First-principles data

At the r²SCAN level, BaAu$_5$ (P6/mmm, hexagonal) shows a bulk modulus of 92 GPa.
According to r²SCAN, CaCu$_3$Al$_2$ (Cmmm, orthorhombic) has a formation energy of -0.30 eV per atom.
According to LDA, the (051) surface plane of Zr$_5$In$_7$Al$_5$Sn$_3$ (F222, orthorhombic) has a work function of 4.27 eV.
According to r2SCAN+rVV10, the (0001) surface of BaSc2Ta2N5 (R-3m) has a work function of 2.73 eV.
According to r²SCAN, the (10-10) surface of La23Zr (P63/mcm) has a surface energy of 0.80 J/m².
Experimentally, Cr2TeO6 (P42/mnm) has a volume of 10.35 Å³/atom (diffraction). According to HSE06, inverse trirutile Cr$_2$TeO$_6$ has a volume of 10.3 Å³ per atom.
According to r²SCAN, LiYHf5Zr10O30 (P1) has a shear modulus of 83 GPa and a Young's modulus of 216 GPa.
According to HSE06, ordered PbZr$_{0.5}$Ti$_{0.5}$O$_3$ (P4mm, tetragonal) has a computed band gap of 3.47 eV.
According to r2SCAN+rVV10, Ag$_2$CdSnSe$_2$S$_2$ (Pc, monoclinic) has a formation energy of -0.41 eV per atom.
When V2O5 (phase not stated) is measured, the optical gap is 2.2 eV (undoped). At the r2SCANh level, zeta-V2O5 (C2/m) shows a computed band gap of 2.61 eV.
At the the study of doping limits (r2SCAN, against HSE06's band edges) level, K$_4$Bi$_3$SbO$_{12}$ (R$\bar{3}$, rhombohedral) shows a n-type doping limit below the conduction-band bottom of -1.22 eV.
According to r2SCAN+U, Y$_6$TiV$_5$O$_{24}$ (I$\bar{4}$m2, tetragonal) has a volume of 13.5 Å³ per atom.
At the r2SCAN+rVV10 level, AuPO3 (Pmma) shows a volume of 13.2 Å³ per atom.
According to r2SCAN+rVV10, Tm2SnS4 (Fd-3m) has a volume of 26.2 Å³ per atom.
At the r2SCAN+rVV10 level, Mg$_8$Sn$_3$Se$_{14}$ (P2/c, monoclinic) shows a net magnetic moment of 0.00 μB per atom.
At the HSE06+D3 level, Cd(HF)F$_2$·H$_2$O (Cmc2$_1$, orthorhombic) shows a computed band gap of 5.78 eV.